First-principles data

pyrite-type tin dioxide in No. 205; LDA; mean atomic volume 10.9 A^3/atom; vs expt.: SnO2 (P42/mnm): volume 11.97 Å³/atom (diffraction)